Simulation summary

Boltzmann equation in r2SCAN+rVV10 gives tetragonal SnHgAg2Te4 (space group No. 121) a Wigner coherence term as a fraction of the total lattice thermal conductivity at 300 K (r2SCAN, Boltzmann transport) of 12.01 % and an average frequency-normalised phonon linewidth at 300 K (Boltzmann transport, r2SCAN) of 6.28 %.

Boltzmann equation in r2SCAN gives orthorhombic Sn2MgO3 (space group No. 62) a Wigner coherence term as a fraction of the total lattice thermal conductivity at 300 K (r2SCAN, Boltzmann transport) of 8.98 %, a ratio of largest to smallest principal lattice thermal conductivity at 300 K from the phonon Boltzmann equation at the r²SCAN level of 2.30, a lowest directional κL at 300 K (r2SCAN, phonon BTE) of 2.75 W m-1 K-1, a r2SCAN average phonon linewidth-to-frequency ratio at 300 K of 3.1 % and an isotropic average of the lattice thermal conductivity at 300 K at the r2SCAN level of 4.01 W m-1 K-1.

Boltzmann equation in r2SCAN gives orthorhombic MnK2Se2 (space group No. 72) a Wigner coherence term as a fraction of the total lattice thermal conductivity at 300 K (r2SCAN, Boltzmann transport) of 10.00 % and a r2SCAN average phonon linewidth-to-frequency ratio at 300 K of 3.2 %.

Boltzmann equation in r2SCAN predicts that trigonal MgSiTeO6 (space group No. 163) has a Wigner coherence term as a fraction of the total lattice thermal conductivity at 300 K (r2SCAN, Boltzmann transport) of 1.58 %, a ratio of largest to smallest principal lattice thermal conductivity at 300 K from the phonon Boltzmann equation at the r²SCAN level of 2.60, a lowest directional κL at 300 K (r2SCAN, phonon BTE) of 7.72 W m-1 K-1, an average frequency-normalised phonon linewidth at 300 K (Boltzmann transport, r2SCAN) of 0.95 % and an isotropic average of the lattice thermal conductivity at 300 K at the r2SCAN level of 15.9 W m-1 K-1.

Boltzmann equation in r2SCAN predicts that rock salt SrTe has a Wigner coherence term as a fraction of the total lattice thermal conductivity at 300 K (r2SCAN, Boltzmann transport) of 0.00 %, a ratio of largest to smallest principal lattice thermal conductivity at 300 K from the phonon Boltzmann equation at the r²SCAN level of 1.00, a lowest directional κL at 300 K (r2SCAN, phonon BTE) of 9.95 W m-1 K-1, an average frequency-normalised phonon linewidth at 300 K (Boltzmann transport, r2SCAN) of 0.90 % and an isotropic average of the lattice thermal conductivity at 300 K at the r2SCAN level of 9.95 W m-1 K-1.

Boltzmann equation in r2SCAN gives orthorhombic Ta3Ti5Ba3NaO21 (space group No. 36) a Wigner coherence term as a fraction of the total lattice thermal conductivity at 300 K (r2SCAN, Boltzmann transport) of 68.17 % and an average frequency-normalised phonon linewidth at 300 K (Boltzmann transport, r2SCAN) of 6.76 %.

Boltzmann equation in r2SCAN gives defect chalcopyrite HgIn2Te4 (space group I-4) a Wigner coherence term as a fraction of the total lattice thermal conductivity at 300 K (r2SCAN, Boltzmann transport) of 2.51 %, a ratio of largest to smallest principal lattice thermal conductivity at 300 K from the phonon Boltzmann equation at the r²SCAN level of 1.01, a lowest directional κL at 300 K (r2SCAN, phonon BTE) of 1.54 W m-1 K-1, an average frequency-normalised phonon linewidth at 300 K (Boltzmann transport, r2SCAN) of 1.57 % and an isotropic average of the lattice thermal conductivity at 300 K at the r2SCAN level of 1.5 W m-1 K-1.

Boltzmann equation in r2SCAN predicts that MnIrO4 (space group I41md) has a Wigner coherence term as a fraction of the total lattice thermal conductivity at 300 K (r2SCAN, Boltzmann transport) of 0.54 % and an average frequency-normalised phonon linewidth at 300 K (Boltzmann transport, r2SCAN) of 0.54 %.

Boltzmann equation in r2SCAN gives rhombohedral CaZrB2O6 (space group No. 148) a Wigner coherence term as a fraction of the total lattice thermal conductivity at 300 K (r2SCAN, Boltzmann transport) of 4.29 %, a ratio of largest to smallest principal lattice thermal conductivity at 300 K from the phonon Boltzmann equation at the r²SCAN level of 1.56, a smallest principal value of the lattice thermal conductivity tensor at 300 K calculated with the r²SCAN functional of 5.11 W m-1 K-1, an average frequency-normalised phonon linewidth at 300 K (Boltzmann transport, r2SCAN) of 1.67 % and a lattice thermal conductivity (κxx + κyy + κzz)/3 at 300 K (r2SCAN, BTE) of 7.00 W m-1 K-1.

Boltzmann equation in r2SCAN gives rhombohedral Sc2GeS (space group No. 166) a Wigner coherence term as a fraction of the total lattice thermal conductivity at 300 K (r2SCAN, Boltzmann transport) of 1.06 % and a r2SCAN average phonon linewidth-to-frequency ratio at 300 K of 0.7 %.

Boltzmann equation in r2SCAN gives ZnAl2O4 spinel (space group Fd-3m) a Wigner coherence term as a fraction of the total lattice thermal conductivity at 300 K (r2SCAN, Boltzmann transport) of 3.32 %, a ratio of largest to smallest principal lattice thermal conductivity at 300 K from the phonon Boltzmann equation at the r²SCAN level of 1.00, a lowest directional κL at 300 K (r2SCAN, phonon BTE) of 29.18 W m-1 K-1, a r2SCAN average phonon linewidth-to-frequency ratio at 300 K of 0.8 % and an isotropic average of the lattice thermal conductivity at 300 K at the r2SCAN level of 29.18 W m-1 K-1. In experiments on it, the thermal conductivity is 27.3 W/(m K) (ceramic, 97.0% dense, xenon flash).

Boltzmann equation in r2SCAN predicts that tetragonal SnMg2SiP4 (space group No. 82) has a Wigner coherence term as a fraction of the total lattice thermal conductivity at 300 K (r2SCAN, Boltzmann transport) of 1.00 %, a ratio of largest to smallest principal lattice thermal conductivity at 300 K from the phonon Boltzmann equation at the r²SCAN level of 1.03, a lowest directional κL at 300 K (r2SCAN, phonon BTE) of 16.59 W m-1 K-1, an average frequency-normalised phonon linewidth at 300 K (Boltzmann transport, r2SCAN) of 0.60 % and a lattice thermal conductivity (κxx + κyy + κzz)/3 at 300 K (r2SCAN, BTE) of 16.90 W m-1 K-1.

Boltzmann equation in r2SCAN+rVV10 gives BiSiTe3 (space group P-31m) a Wigner coherence term as a fraction of the total lattice thermal conductivity at 300 K (r2SCAN, Boltzmann transport) of 3.16 %, a ratio of largest to smallest principal lattice thermal conductivity at 300 K from the phonon Boltzmann equation at the r²SCAN level of 3.15, a lowest directional κL at 300 K (r2SCAN, phonon BTE) of 0.94 W m-1 K-1, an average frequency-normalised phonon linewidth at 300 K (Boltzmann transport, r2SCAN) of 1.40 % and a lattice thermal conductivity (κxx + κyy + κzz)/3 at 300 K (r2SCAN, BTE) of 2.29 W m-1 K-1. In experiments on BiSiTe3 (R-3), the thermal conductivity is 1.01 W/(m K) (polycrystal, 310 K, less the electrons' part).

Boltzmann equation in r2SCAN predicts that monoclinic IrK4O4 (space group No. 12) has a Wigner coherence term as a fraction of the total lattice thermal conductivity at 300 K (r2SCAN, Boltzmann transport) of 14.85 % and a r2SCAN average phonon linewidth-to-frequency ratio at 300 K of 5.2 %.

Boltzmann equation in r2SCAN gives CaGeO3 garnet a Wigner coherence term as a fraction of the total lattice thermal conductivity at 300 K (r2SCAN, Boltzmann transport) of 17.42 % and a r2SCAN average phonon linewidth-to-frequency ratio at 300 K of 1.4 %.

Boltzmann equation in r2SCAN gives olivine Fe2SiSe4 a Wigner coherence term as a fraction of the total lattice thermal conductivity at 300 K (r2SCAN, Boltzmann transport) of 12.94 % and an average frequency-normalised phonon linewidth at 300 K (Boltzmann transport, r2SCAN) of 1.98 %.